Computed values

When bismuth replacing silicon in Sc₅Si₃ (P6₃/mcm) (1/12 substitution) is calculated with r²SCAN, the cell parameter a is 7.945 Å, the c lattice constant is 5.855 Å, the ⟨d⟩ from the doped site to its 11 NNs is 3.075 Å and the relative variation of the volume per atom is 1.855 %.
Experiment gives TeO3 (R-3c) a volume of 11.35 Å³/atom (diffraction). When TeO₃ (C2/m) is calculated with HSE06+D3, the mean atomic volume is 13.9 Å^3/atom.
When a neutral tin-site vacancy (site 1 of 3) in SnSi₃ (P3m1) (36-atom supercell, Si-rich conditions) is calculated with GGA-PBEsol, the E_f is 2.45 eV.
We ran PET-MAD-S 1.6 (machine-learned potential) on the (100) surface of Pd2In3 (P4/mbm) (10.9 Å film) and found that its surface energy σ is 0.94 J/m2.
We ran r2SCAN+rVV10 on ZrCoSi (P4/nmm) and found that its formation energy per atom is -0.83 eV atom⁻¹.
When the FeTa₂O₆ (010) surface (C2/m) (t_film = 7.5 Å) is calculated with GGA-PBEsol, the electron affinity χ is 3.60 eV.
We ran r²SCAN on Ag₂SiTe₃ (Cmc2₁) and found that its electron effective mass m* is 0.12 mₑ.
When a neutral hafnium-site vacancy (site 2 of 3) in Hf₃ZrS₆Se₂ (P3m1) (relative to the pure elements, supercell of 48 atoms) is calculated with SevenNet-l3i5+D3(BJ) (machine-learned potential), the E_f is 7.35 eV.
We ran LDA on Ni₂SnS₄ (Fd3̄m) and found that its electronic DOS in a window of about ±0.4 eV centered on the Fermi energy is 0.671 states/eV per atom, its Hill shear modulus is 13.86 GPa, its Young's modulus (Voigt–Reuss–Hill average) is 39.82 GPa, its elastic tensor component C11 is 107.5 GPa, its elastic tensor component C12 is 102.1 GPa and its elastic tensor component C44 is 34.23 GPa.
When silicon replacing gallium (10-fold site) in Mg₆Ga₅N (R3̄c) (1/10 substitution) is calculated with r²SCAN, the ΔE_sub is 0.70 eV.
When CsRbMg2Sb2 (P4mm) is calculated with LDA, the computed width of the largest electronic gap close to EF is 0.878 eV and the computed electronic gap between occupied and empty levels is 0.878 eV.
When La₄P₄SeS₃ (Pmn2₁) is calculated with HSE, the formation energy per atom is -1.82 eV atom⁻¹.